First-principles data

At the r2SCAN meta-GGA level, Pt3Ge (space group I4/mcm, #140) shows a cell volume per atom of 15.3 A^3/atom.
At the r2SCAN meta-GGA level, Rb3Ti8O8N4 (space group P-3m1) shows a cell volume per atom of 12.4 A^3/atom.
At the r2SCAN meta-GGA level, MgPtO2(OH)2 (space group P63/m) shows a cell volume per atom of 11.9 A^3/atom.
According to r2SCAN meta-GGA, Cu2SeS (space group Pna21, #33) has a cell volume per atom of 18.6 A^3/atom.
According to r2SCAN+rVV10, Ag4Bi7As8 (space group P21/m, #11) has a cell volume per atom of 25.2 A^3/atom.
At the r2SCAN meta-GGA level, Zr5HgC4 (space group R-3m) (no spin) shows a cell volume per atom of 15.2 A^3/atom.
According to r2SCAN meta-GGA, CsPt50 (space group I4/m, #87) has a cell volume per atom of 15.6 A^3/atom.
At the r2SCAN meta-GGA level, Ni2Ga3 (space group Cm, #8) shows a cell volume per atom of 13.6 A^3/atom. Experiment gives Ni2Ga3 (P-3m1) a volume of 13.89 Å³/atom (diffraction).
According to r2SCAN+rVV10, PbGaF7 (space group C2/m, #12) has a cell volume per atom of 11.7 A^3/atom.
According to r2SCAN meta-GGA, ScHf3TiMoN6 (space group C2, #5) has a cell volume per atom of 11.0 A^3/atom.
At the r2SCAN meta-GGA level, Pd6GaO8 (space group Fm-3m, #225) shows a cell volume per atom of 13.8 A^3/atom.
At the r2SCAN meta-GGA level, Sc2VRe3 (space group R-3m) (no spin) shows a cell volume per atom of 16.9 A^3/atom.
According to r2SCAN meta-GGA, GeSi2 (space group Cmcm, #63) has a cell volume per atom of 20.9 A^3/atom.
At the r2SCAN+rVV10 level, GeSb6 (space group R-3m) shows a cell volume per atom of 27.4 A^3/atom.
At the r2SCAN+rVV10 level, molybdenum sulfide selenide (MoSeS) (space group P3m1, #156) shows a cell volume per atom of 19.3 A^3/atom.
According to r2SCAN+D4, Hg(NO3)2 (space group Pa-3, #205) has a cell volume per atom of 12.7 A^3/atom.